DFT results

Ge3Sn (P-6m2)
functional: PBE
remark: doubtful
mean Fermi velocity: 11.47 10⁵ m/s

ZrTaC2 (P4/mmm), ε_biax = +1.6% in the (001) plane
functional: PBEsol
density of states within about 0.2 eV of the Fermi level: 0.289 states/eV per atom
mean Fermi velocity: 7.452 10⁵ m/s
energy relative to the unstrained cell: 12.02 meV/atom
mean in-plane stress, positive in tension: 10.16 GPa

Cu3Au-type Pt3Sn
functional: PBEsol
volume: 16 Å³ per atom
expt.: volume = 16.00 Å³/atom (diffraction)

W3GeSi5 (Fmm2), at p = 4 GPa
functional: PBE
remark: doubtful
density of states within about 0.2 eV of the Fermi level: 0.101 states/eV per atom

spinel Co3O4
functional: HSE06
remark: doubtful: the run may have ended in a false, metastable or unconverged electronic or spin state
magnetic moment: 0.4 μB per atom

alpha-Zr (P63/mmc), +3% biaxial strain in the (10-10) plane, other dimensions held
functional: PBE
mean distance to the nearest neighbour: 3.247 Å
shortest distance from Zr to its first shell of neighbours: 3.247 Å
longest distance from Zr to its first shell of neighbours: 3.319 Å

spinel CdCr2S4 (Fd-3m), spins alternating (001) planes
functional: PBEsol
largest spin moment on one atom: 2.563 μB
expt.: CdCr2S4 (normal cubic spinel, Fd-3m): ordered moment = 3 μB (single crystal, for Cr, 2 K, SQUID magnetometry)

L12 NiPt3
functional: PBEsol
magnetic moment: 0.3 μB per atom

InSn3 (Fm-3m)
functional: r2SCAN
formation energy: 0.2 eV per atom

ordered Cd0.75Zn0.25S (P-43m), ε_biax = +0.5% in the (001) plane
functional: HSE06@PBE
theoretical smallest direct gap: 2.286 eV

PdNiZnAg (Cm)
functional: PBE
formation energy: -0.1 eV per atom

BiSbSe3, sheet
functional: r2SCAN+SOC
theoretical band gap: 0.7 eV